{"formula": "monoclinic Hg4MgTe5", "sg": "Cm, #8", "case": "Br_Te (site 5 of 5), sublattice concentration 1/15", "xc": "hybrid DFT (HSE06)", "calculated max. energy gap near EF [eV]": 0.556, "calculated HOMO-LUMO gap [eV]": 0.000}
{"formula": "2H-zinc sulfide", "case": "Te_S, dopant: Te, 5.56%", "xc": "DD-r2SCANH", "calculated max. energy gap near EF [eV]": 3.702, "calculated HOMO-LUMO gap [eV]": 3.702, "experiment": "undoped ZnS (2H, P63mc): band gap 3.91 eV (2 K, gap at Gamma)"}
{"formula": "orthorhombic K2CsBr3", "sg": "Immm, #71", "xc": "revPBE0", "calculated max. energy gap near EF [eV]": 6.367, "calculated HOMO-LUMO gap [eV]": 6.367}
{"formula": "zinc oxide", "case": "Te_Zn, dopant: Te, 12.5%", "xc": "hybrid DFT (HSE06)", "remark": "doubtful", "calculated max. energy gap near EF [eV]": 1.704, "experiment": "undoped ZnO (hexagonal, P63mc): band gap 3.3 eV"}
{"formula": "cubic RhNaFr2F6", "sg": "Fm-3m, #225", "case": "Pb_Na, sublattice concentration 1/4", "xc": "DFT-LDA", "calculated max. energy gap near EF [eV]": 1.073, "calculated HOMO-LUMO gap [eV]": 0.000}
{"formula": "orthorhombic zinc germanium nitride", "case": "Be_Zn, sublattice concentration 1/8", "xc": "HISS", "calculated max. energy gap near EF [eV]": 4.259, "calculated HOMO-LUMO gap [eV]": 4.259, "experiment": "undoped ZnGeN2 (Pna21): band gap 3.4 eV (direct)"}
{"formula": "monoclinic Ba4SbBr5", "sg": "C2/m, #12", "case": "Te_Br (3-fold site), sublattice concentration 1/15", "xc": "hybrid DFT (HSE06)", "calculated max. energy gap near EF [eV]": 2.065, "calculated HOMO-LUMO gap [eV]": 0.000}
{"formula": "monoclinic Al2In2P3As", "sg": "Cm, #8", "xc": "DFT (PBEsol)", "calculated max. energy gap near EF [eV]": 1.050, "calculated HOMO-LUMO gap [eV]": 1.050}
{"formula": "monoclinic AlGa5As5Sb", "sg": "Pm, #6", "xc": "HLE16", "calculated max. energy gap near EF [eV]": 0.465, "calculated HOMO-LUMO gap [eV]": 0.465}
{"formula": "monoclinic Hg3Cs2I8", "sg": "Cm, #8", "xc": "mBJ", "calculated max. energy gap near EF [eV]": 2.558, "calculated HOMO-LUMO gap [eV]": 2.558}
{"formula": "monoclinic InBi3Se6", "sg": "Cm, #8", "case": "Si_Bi (site 2 of 3), sublattice concentration 1/9", "xc": "HSE06+D3(BJ)", "calculated max. energy gap near EF [eV]": 0.565, "calculated HOMO-LUMO gap [eV]": 0.565, "net spin magnetic moment per cell [μ_B]": 1, "maximum spin magnetic moment on a single atom [μ_B]": 0.215, "experiment": "Bi1.5In0.5Se3 (alloy, R-3m): band gap 0.6 eV (film, optical)"}
{"formula": "chalcopyrite-type zinc tin phosphide", "xc": "hybrid DFT (HSE06)", "calculated max. energy gap near EF [eV]": 1.686, "calculated HOMO-LUMO gap [eV]": 1.686, "experiment": "band gap 1.66 eV"}
{"formula": "tetragonal aluminum niobate", "sg": "I41md, #109", "case": "Ge_Al, sublattice concentration 1/6", "xc": "r2SCAN+rVV10", "calculated max. energy gap near EF [eV]": 2.092, "calculated HOMO-LUMO gap [eV]": 0.091}
{"formula": "monoclinic AlGaInN3", "sg": "Cc, #9", "xc": "DFT (PBEsol)", "calculated max. energy gap near EF [eV]": 1.665, "calculated HOMO-LUMO gap [eV]": 1.665}
{"formula": "CaNi2P2O8", "sg": "R-3", "xc": "DD-RSH-CAM", "calculated max. energy gap near EF [eV]": 8.212, "calculated HOMO-LUMO gap [eV]": 8.212, "maximum spin magnetic moment on a single atom [μ_B]": 1.857}
{"formula": "orthorhombic GaIn3Se4", "sg": "Pmm2, #25", "case": "Hg_Ga, sublattice concentration 1/4", "xc": "DFT (r2SCAN)", "remark": "doubtful: the moment doesn't fit the electron count, so bands are partly filled on this k-mesh", "calculated max. energy gap near EF [eV]": 0.610, "calculated HOMO-LUMO gap [eV]": 0.000}
{"formula": "rhombohedral HgGeF6", "sg": "R-3, #148", "case": "Li_i⁰, periodic cell with 32 atoms", "xc": "r2SCAN+rVV10", "calculated max. energy gap near EF [eV]": 3.116, "calculated HOMO-LUMO gap [eV]": 0.000}
{"formula": "monoclinic Sn2Mg2PAs3", "sg": "C2, #5", "case": "Pb_Sn, sublattice concentration 1/8", "xc": "hybrid DFT (HSE06)", "calculated max. energy gap near EF [eV]": 1.256, "calculated HOMO-LUMO gap [eV]": 1.256}
{"formula": "monoclinic Bi3SbS3Te3", "sg": "Cm, #8", "case": "I_S (next to 3 Bi), sublattice concentration 1/9", "xc": "TASK", "calculated max. energy gap near EF [eV]": 0.946, "calculated HOMO-LUMO gap [eV]": 0.000}
{"formula": "Chevrel-phase Mo3S4", "case": "In_Mo, sublattice concentration 1/12", "xc": "hybrid DFT (HSE06)", "calculated max. energy gap near EF [eV]": 0.281, "calculated HOMO-LUMO gap [eV]": 0.000, "experiment": "undoped Mo3S4 (Mo6PbS8 type, R-3): band gap 0 eV (a metal, no gap)"}
{"formula": "chalcopyrite magnesium silicon arsenide", "xc": "hybrid DFT (HSE06)", "calculated max. energy gap near EF [eV]": 1.832, "calculated HOMO-LUMO gap [eV]": 1.832, "experiment": "optical gap 1.83 eV (at an unstated temperature)"}
{"formula": "tetragonal HgBeGeSe4", "sg": "I-4, #82", "xc": "MS-B86bl", "calculated max. energy gap near EF [eV]": 1.105, "calculated HOMO-LUMO gap [eV]": 1.105}
{"formula": "α-tellurium dioxide", "sg": "P41212, #92", "case": "Li_Te, dopant: Li, 25%", "xc": "SCAN", "calculated max. energy gap near EF [eV]": 1.143, "calculated HOMO-LUMO gap [eV]": 0.000, "experiment": "undoped TeO2 (P41212): optical gap 3.5 eV"}
{"formula": "monoclinic SnPb6Se4Te3", "sg": "Cm, #8", "xc": "SOGGA11-X", "calculated max. energy gap near EF [eV]": 2.053, "calculated HOMO-LUMO gap [eV]": 2.053}
{"formula": "monoclinic Cu2CsCl2I", "sg": "P21/m, #11", "case": "Cl_i⁰, periodic cell with 24 atoms", "xc": "r2SCAN+D3(BJ)", "calculated max. energy gap near EF [eV]": 2.227, "calculated HOMO-LUMO gap [eV]": 0.034}
{"formula": "skippenite (Bi2Se2Te)", "xc": "HSE06+D3", "calculated max. energy gap near EF [eV]": 1.360, "calculated HOMO-LUMO gap [eV]": 1.360, "experiment": "Bi2Se2Te (alloy, R-3m): band gap 0.25 eV (ARPES at 10-80 K)"}
{"formula": "YScO3", "sg": "Pnma", "case": "Nb substituting for Y, 25% Nb", "xc": "hybrid DFT (HSE06)", "calculated max. energy gap near EF [eV]": 3.240, "calculated HOMO-LUMO gap [eV]": 2.047, "net spin magnetic moment per cell [μ_B]": 2, "experiment": "YScO3 (amorphous): band gap 6.0 eV (film)"}
{"formula": "orthorhombic SnZnKCs", "sg": "Amm2, #38", "case": "V_Cs⁰, periodic cell with 32 atoms", "xc": "EV93", "calculated max. energy gap near EF [eV]": 0.487, "calculated HOMO-LUMO gap [eV]": 0.000}
{"formula": "rhombohedral Ca3LiSbO6", "sg": "R-3c, #167", "case": "Na_Ca, sublattice concentration 1/12", "xc": "hybrid DFT (HSE06)", "calculated max. energy gap near EF [eV]": 5.120, "calculated HOMO-LUMO gap [eV]": 0.000, "net spin magnetic moment per cell [μ_B]": 1, "maximum spin magnetic moment on a single atom [μ_B]": 0.124}
{"formula": "Sc2CoSnO6", "sg": "R3", "case": "N substituting for O (site 1 of 2), 1 in 24", "xc": "r2SCANh", "remark": "doubtful: the cell isn't fully relaxed", "calculated max. energy gap near EF [eV]": 1.819, "calculated HOMO-LUMO gap [eV]": 1.819, "net spin magnetic moment per cell [μ_B]": 13, "maximum spin magnetic moment on a single atom [μ_B]": 2.953}
{"formula": "rhombohedral ZnCdSSe", "sg": "R3m, #160", "case": "Li_Cd (site 2 of 4), sublattice concentration 1/12", "xc": "DFT (r2SCAN)", "calculated max. energy gap near EF [eV]": 1.258, "calculated HOMO-LUMO gap [eV]": 0.000, "experiment": "Cd0.5Zn0.5S0.5Se0.5 (wurtzite, P63mc): band gap 2.45 eV (film, 300 K, optical transmission)"}
{"formula": "orthorhombic ScY2N3", "sg": "Cmc21, #36", "xc": "hybrid DFT (HSE06)", "calculated max. energy gap near EF [eV]": 1.896, "calculated HOMO-LUMO gap [eV]": 1.896}